bismuth ruthenium iron oxide Bi2RuFeO6 (R3) by MACE-MPA-0 (machine-learned potential) => lowest zone-centre optic mode frequency (negative when imaginary) 75.35 cm⁻¹
hafnium niobium nitride HfNb2N3 (P-3m1) by DFT (PBE) (remark: doubtful: it includes the strain energy of another functional's geometry) => formation energy -1.33 eV per atom
sodium vanadium oxide NaVO2 (C2/m) by PBE+U => maximum local spin moment 1.849 μ_B; vs experiment: ordered moment = 0.98 μB (powder, for V)
gallium aluminum phosphide GaAl6P7 (R3m), +2% axial strain in the [1-100] direction by revPBE => computed minimum direct energy gap 2.018 eV
nickel tantalate (P-1), ε_biax = -2% in the (001) plane by DFT (PBEsol) => net magnetization 0.22 μB/atom
gallium aluminum nitride Ga5AlN6 (P3m1), ε_biax = -1% in the (0001) plane by DFT (PBEsol) => effective mass of electrons 0.20 m_e
CuAlCl2Br2 (Cm), on the lattice of CuGaCl2Br2 by DFT (LDA) => computed band-gap energy 1.36 eV; vs experiment: unstrained CuAlCl2Br2 (alloy, P-42c): optical gap = 4.39 eV (diffuse reflectance onset)
InGaSe2 (P4/mmm) by RPBE => N(E) within ~0.2 eV of E_F 0.446 states/eV per atom
Hf3Si3N8 (P-6) by PET-OMAD-S+D3(BJ) (machine-learned potential) => K_0 137 GPa
scandium titanium gallium oxide ScTiGa2O6 (R3), in the ScAlGa2O6 lattice by DFT (PBE) => net magnetization 0.10 μB/atom
hafnium tin oxide HfSnO4 (P-4m2) by B3LYP => computed band-gap energy 3.48 eV
TiCo2Ag (P4/mmm) by DFT (PBEsol) => net magnetization 0.20 μB/atom